Simulation summary

Q: What does r2SCAN give for L12 PtPd3 in Pm-3m?
A: The formation energy is 0.0 eV per atom.

Task: estimate the mBEEF result for RbAlO2 in I-42d.
Answer: formation energy -2.8 eV per atom

Task: estimate the PBEsol result for Zn2PbSiSbP3 in P1.
Answer: formation energy -0.1 eV per atom

Task: estimate the r2SCAN result for TiRu in P4/mmm.
Answer: formation energy -0.8 eV per atom
Experimentally, TiRu (Pm-3m) has a formation enthalpy of -154 kJ/mol, or -0.798 eV per atom (by calorimetry).

Q: What does r²SCAN+rVV10 give for Hg4S3Se in Cm?
A: The formation energy is -0.2 eV per atom.

Q: What does PET-OMat-S (machine-learned potential) give for GeSb2Se2Te2 in R-3m?
A: The formation energy is 0.0 eV per atom.

Q: What does PBEsol give for NaInGeF6 in P312?
A: The formation energy is -2.4 eV per atom.

Task: estimate the PBEsol result for ordered Ba0.5Ca0.5AuAg in P-3m1.
Answer: formation energy -0.5 eV per atom

Task: estimate the AM05 result for In2GaBP3Sb in Amm2.
Answer: formation energy 0.0 eV per atom

Q: What does r²SCAN+rVV10 give for In2SSe2 in I41md?
A: The formation energy is -0.6 eV per atom.

Q: What does r2SCAN give for BaTlO6I in P312?
A: The formation energy is -1.2 eV per atom.

Task: estimate the r2SCAN result for GaAsO3 in R3m.
Answer: formation energy -1.6 eV per atom

Task: estimate the PET-OMAD-S (machine-learned potential) result for Ge8Si7C in R3m.
Answer: formation energy 0.2 eV per atom

Q: What does mBEEF give for Nb3TiC2N2 in Pmm2 (remark: doubtful: it includes the strain energy of another functional's geometry)?
A: The formation energy is -1.0 eV per atom.

Q: What does r²SCAN-L give for SrPd2Au4 in I4/mmm (remark: doubtful: it includes the strain energy of another functional's geometry)?
A: The formation energy is -0.4 eV per atom.

Q: What does MACE-MPA-0 (machine-learned potential) give for Mg2Cu3Sb in R-3m?
A: The formation energy is -0.1 eV per atom.

Q: What does PET-OMAD-S (machine-learned potential) give for MgHg3Se3Te in Pmm2?
A: The formation energy is -0.4 eV per atom.

Q: What does rev-vdW-DF2 give for Au2AgZn4 in R-3m (remark: doubtful: it includes the strain energy of another functional's geometry)?
A: The formation energy is -0.1 eV per atom.

Task: estimate the PBEsol result for AuCd2AlS4 in I-42m.
Answer: formation energy -0.6 eV per atom

Q: What does HSE06 give for Li4TiS4 in I-42m?
A: The formation energy is -1.5 eV per atom.

Q: What does r2SCAN give for ZrTi5C6 in P-3m1?
A: The formation energy is -1.0 eV per atom.

Q: What does PBEsol give for YWO4 in Cmmm?
A: The formation energy is -2.7 eV per atom.

Q: What does PBEsol give for AuCu2VSe4 in P-42m?
A: The formation energy is -0.4 eV per atom.

Task: estimate the SevenNet-l3i5 (machine-learned potential) result for YScHf in I4mm.
Answer: formation energy 0.1 eV per atom